Calculated properties

formula & space group & case & experiment & theory & remark & computed direct band gap [eV] \\
\hline
ordered Sn0.25Si0.75O2 & No. 12 & +4.5% shear, axes [100] and [010] & - & PBEsol & - & 2.984 \\
ordered In0.4Ga0.2Al0.4P & No. 160 & - & - & HSE06 & - & 1.995 \\
Mg2SnGeO6 & R3 & +1.6% uniaxial strain along [1-100] & - & HSE06@PBE & - & 4.909 \\
RbOH (rubidium hydroxide) & No. 11 & -0.75% biaxial strain parallel to (010) & - & HSE06 & - & 5.104 \\
wurtzite cadmium monosulfide & No. 186 & - & band gap = 2.4 eV (bulk) & HSE06@PBE & - & 2.044 \\
TiGeO4 & P-421m & - & - & PBE+U & - & 1.914 \\
ordered Si0.5Ge2.5N4 & No. 6 & +1.5% biaxial strain parallel to (010) & - & HSE06@PBE & - & 3.647 \\
antiferrodistortive strontium titanium trioxide & - & -1% biaxial strain parallel to (001) & unstrained SrTiO3 (I4/mcm): band gap = 3.2 eV (single crystal, 4.2 K, spectroscopic ellipsometry) & AM05+U & - & 2.365 \\
CuAu-ordered Ga0.5Al0.5N & No. 115 & -3% [001] uniaxial strain & - & WC & - & 2.703 \\
WMo3Se2Te6 & Imm2 & +2.25% shear strain between [001] and [100] & - & PBE0 & doubtful: the k-points may have missed a band edge, or a crossing of bands & 1.702 \\
ordered SbOCl0.5Br0.5 & - & 2D slab & - & PBEsol & - & 1.893 \\
Hg4BeSeTe4 & No. 160 & - & - & PBEsol0 & - & 0.635 \\